Within r²SCAN+rVV10, the (10-1) facet of AlIn2TeI3 [P21, #4] is found to have an ionisation potential from a semi-local functional of 4.89 eV and an E_vac − E_CBM (semilocal DFT) of 3.37 eV.
Within r²SCAN+rVV10, the (100) facet of NbOCl2F [Cmc21, #36] is found to have an ionisation potential from a semi-local functional of 8.45 eV and an E_vac − E_CBM (semilocal DFT) of 6.45 eV.
The (0001) facet of PdO2 [P-3m1, #164] was studied in r²SCAN+rVV10, where its ionisation potential from a semi-local functional equals 7.75 eV and its E_vac − E_CBM (semilocal DFT) equals 6.62 eV.
Within r²SCAN+rVV10, the (0001) surface of CaLu2Se4 [R-3m] is found to have an ionisation potential from a semi-local functional of 6.86 eV and an E_vac − E_CBM (semilocal DFT) of 4.97 eV.
The (010) facet of TlBiO8N2 [I212121, #24] was studied in r²SCAN+rVV10, where its ionisation potential from a semi-local functional equals 8.57 eV and its E_vac − E_CBM (semilocal DFT) equals 6.65 eV.
Within r²SCAN+rVV10, the (010) facet of Al3BeAs3I2 [C2221, #20] is found to have an ionisation potential from a semi-local functional of 5.28 eV and an E_vac − E_CBM (semilocal DFT) of 3.12 eV.
The (010) surface of M-type LuTaO4 [C2/c] (against: SiC) was studied in r²SCAN, where its ionisation potential from a semi-local functional equals 8.01 eV and its E_vac − E_CBM (semilocal DFT) equals 3.39 eV.
The (0001) facet of PbNaIO6 [P312, #149] was studied in r²SCAN+rVV10, where its ionisation potential from a semi-local functional equals 6.72 eV and its E_vac − E_CBM (semilocal DFT) equals 4.63 eV.
The (0001) surface of MgSnI4 [P-3m1] was studied in r²SCAN+rVV10, where its ionisation potential from a semi-local functional equals 5.53 eV and its E_vac − E_CBM (semilocal DFT) equals 3.23 eV.
Within r²SCAN+rVV10, the (101) facet of ZnCl2 [I-42d, #122] is found to have an ionisation potential from a semi-local functional of 8.89 eV and an E_vac − E_CBM (semilocal DFT) of 4.38 eV.
The (0001) facet of CdCa2Br6 [R-3, #148] (against: CdTe) was studied in r²SCAN+rVV10, where its ionisation potential from a semi-local functional equals 7.62 eV and its E_vac − E_CBM (semilocal DFT) equals 3.67 eV.
The (10-14) facet of KNb3O12Se2 [R-3m, #166] was studied in r²SCAN+rVV10, where its ionisation potential from a semi-local functional equals 7.82 eV and its E_vac − E_CBM (semilocal DFT) equals 4.44 eV.
Within r²SCAN+rVV10, the (110) facet of 3C-SiC [F-43m, #216] (atoms: as cut) is found to have an ionisation potential from a semi-local functional of 6.10 eV and an E_vac − E_CBM (semilocal DFT) of 4.42 eV. Experiment gives SiC (3C, F-43m) an electron affinity of 3.8 eV. Experiment gives SiC (cubic, F-43m) an ionisation energy of 7 eV (photoemission threshold).
Within r²SCAN+rVV10, the (0001) facet of ilmenite SnTiO3 is found to have an ionisation potential from a semi-local functional of 4.65 eV and an E_vac − E_CBM (semilocal DFT) of 3.39 eV.
The (10-12) facet of quartz-type GeO2 was studied in r²SCAN+rVV10, where its ionisation potential from a semi-local functional equals 9.41 eV and its E_vac − E_CBM (semilocal DFT) equals 5.22 eV.
Within r²SCAN+rVV10, the (110) facet of SbO5As [C2/c, #15] (atoms: as cut) is found to have an ionisation potential from a semi-local functional of 10.96 eV and an E_vac − E_CBM (semilocal DFT) of 8.03 eV.
Within r²SCAN+rVV10, the (001) facet of LaTlOF2 [P4/nmm, #129] is found to have an ionisation potential from a semi-local functional of 4.95 eV and an E_vac − E_CBM (semilocal DFT) of 2.13 eV.
The (001) facet of CdTl2O2Cl4 [C2/m, #12] was studied in r²SCAN+rVV10, where its ionisation potential from a semi-local functional equals 7.83 eV and its E_vac − E_CBM (semilocal DFT) equals 6.10 eV.
The (100) surface of SbOF3 [Cmc21] was studied in r²SCAN+rVV10, where its ionisation potential from a semi-local functional equals 10.25 eV and its E_vac − E_CBM (semilocal DFT) equals 6.83 eV.
The (12-32) facet of Al2ZnSe3S [R-3m, #166] was studied in r²SCAN+rVV10, where its ionisation potential from a semi-local functional equals 6.26 eV and its E_vac − E_CBM (semilocal DFT) equals 4.18 eV.
Within r²SCAN+rVV10, the (102) facet of defect chalcopyrite Ga2CdSe4 is found to have an ionisation potential from a semi-local functional of 6.33 eV and an E_vac − E_CBM (semilocal DFT) of 4.31 eV.
Within r²SCAN+rVV10, the (001) facet of tetragonal scheelite VBiO4 is found to have an ionisation potential from a semi-local functional of 7.38 eV and an E_vac − E_CBM (semilocal DFT) of 5.01 eV.
The (110) facet of GaGe14VO32 [Cmmm, #65] was studied in r²SCAN+rVV10, where its ionisation potential from a semi-local functional equals 8.43 eV and its E_vac − E_CBM (semilocal DFT) equals 7.15 eV.
Within r²SCAN+rVV10, the (100) surface of HfO(TeO3) [P21/c] is found to have an ionisation potential from a semi-local functional of 5.88 eV and an E_vac − E_CBM (semilocal DFT) of 1.81 eV.
Within r²SCAN, the (0001) facet of Bi2PbCa2O9 [R-3, #148] is found to have an ionisation potential from a semi-local functional of 7.66 eV and an E_vac − E_CBM (semilocal DFT) of 6.07 eV.
Within r²SCAN+rVV10, the (0001) facet of ordered AlTe0.5Se0.5 [P-3m1, #164] is found to have an ionisation potential from a semi-local functional of 4.89 eV and an E_vac − E_CBM (semilocal DFT) of 3.79 eV.
Within r²SCAN+rVV10, the (001) surface of Y2O2(SeO3) [P21/m] is found to have an ionisation potential from a semi-local functional of 6.36 eV and an E_vac − E_CBM (semilocal DFT) of 1.84 eV.
Within r²SCAN+rVV10, the (101) facet of BiAgP2S6 [P-1, #2] is found to have an ionisation potential from a semi-local functional of 5.88 eV and an E_vac − E_CBM (semilocal DFT) of 4.46 eV.
Within r²SCAN+rVV10, the (010) surface of GeS [P21/c] is found to have an ionisation potential from a semi-local functional of 5.30 eV and an E_vac − E_CBM (semilocal DFT) of 3.99 eV. In the lab, GeS (Pnma) shows an electron affinity of 4.11 eV (photoemission ionisation energy minus band gap). In the lab, GeS (orthorhombic layered, Pnma) shows an ionisation energy of 5.74 eV (XPS).
The (110) facet of defect chalcopyrite Al2ZnTe4 was studied in r²SCAN+rVV10, where its ionisation potential from a semi-local functional equals 5.92 eV and its E_vac − E_CBM (semilocal DFT) equals 4.02 eV.
The (001) facet of GeAsSe [Pnna, #52] was studied in r²SCAN+rVV10, where its ionisation potential from a semi-local functional equals 5.84 eV and its E_vac − E_CBM (semilocal DFT) equals 4.01 eV.
The (10-1) surface of ThTeCl2 [P21/m] was studied in r²SCAN+rVV10, where its ionisation potential from a semi-local functional equals 5.83 eV and its E_vac − E_CBM (semilocal DFT) equals 3.96 eV.